Calculations on KH2PO3S (Cm) (+3% biaxial strain in the (100) plane, other dimensions held) with PBEsol yield a strain energy per atom of 3.235 meV/atom and an average in-plane stress (tensile positive) of 1.417 GPa.
Calculations on platinum manganese (P4/mmm) (+2% isotropic strain within the (001) plane) with PET-OMat-S (machine-learned potential) (remark: doubtful: it relaxed to a cell whose proportions differ from the given one's by over 8%) yield a volume per atom of 15.2 Å^3/atom. Experimentally, unstrained MnPt (P4/mmm) has a volume of 13.79 Å³/atom (diffraction).
Calculations on zinc-blende CdSe (F-43m) (+2.25% shear strain between [001] and [110]) with GW (G0W0 from PBE) yield a computed bandgap of 1.16 eV. Measurements on unstrained CdSe (zincblende, F-43m) find a band gap of 1.7 eV (300 K).
Calculations on Zr3NbC4 (Pm-3m) with PET-OMat-S (machine-learned potential) yield a B0 of 231 GPa.
Calculations on KScZr2O6 (Amm2) (lattice parameters set to KScTi2O6 values) with r2SCAN yield a computed smallest direct gap of 4.443 eV.
With PBEsol, we obtain for In4Ga2N3As3 (Cm) a density of states within about 0.4 eV of the Fermi energy of 0.141 states/eV per atom.
Calculations on hexagonal nickel selenide (+1% isotropic strain within the (11-20) plane) with LDA yield a unit-cell edge length a of 3.637 angstrom, a c lattice constant of 5.091 angstrom, a volumetric mass density of 7.926 g/cc, an average nearest-neighbor distance of 2.437 angstrom, a minimum distance from Ni to its nearest neighbors of 2.437 angstrom and a longest Ni–neighbour distance in the first coordination sphere of 2.546 angstrom. When unstrained NiSe (NiAs type, P63/mmc) is measured, a = 3.66, c = 5.35 Å. When unstrained NiSe (hexagonal, P63/mmc) is measured, the density is 7.2 g/cm³ (298 K).
Calculations on AlB5N6 (R3) (at 2 GPa) with PBEsol yield a volume per atom of 6.5 Å^3/atom.
Calculations on PbZnTe2 (P3m1) with optB88-vdW yield an electron band mass of 0.31 m_0.
Calculations on CdZn2O3 (Imm2) with PBEsol yield a unit-cell edge length a of 3.302 angstrom, a lattice constant b of 10.01 angstrom, a c lattice constant of 4.729 angstrom, a volumetric mass density of 6.184 g/cc, an average nearest-neighbor distance of 2.000 angstrom and a minimum distance from Zn to its nearest neighbors of 1.960 angstrom.
With PBE, we obtain for Ba2SnTiO6 (P4/mmm) (at p = 8 GPa) a unit-cell edge length a of 5.702 angstrom, a c lattice constant of 4.048 angstrom, a volumetric mass density of 6.779 g/cc and an average nearest-neighbor distance of 2.160 angstrom.
With PET-OMat-S (machine-learned potential), we obtain for ordered Ta0.25Nb0.75C (Cmmm) a volume per atom of 11.4 Å^3/atom.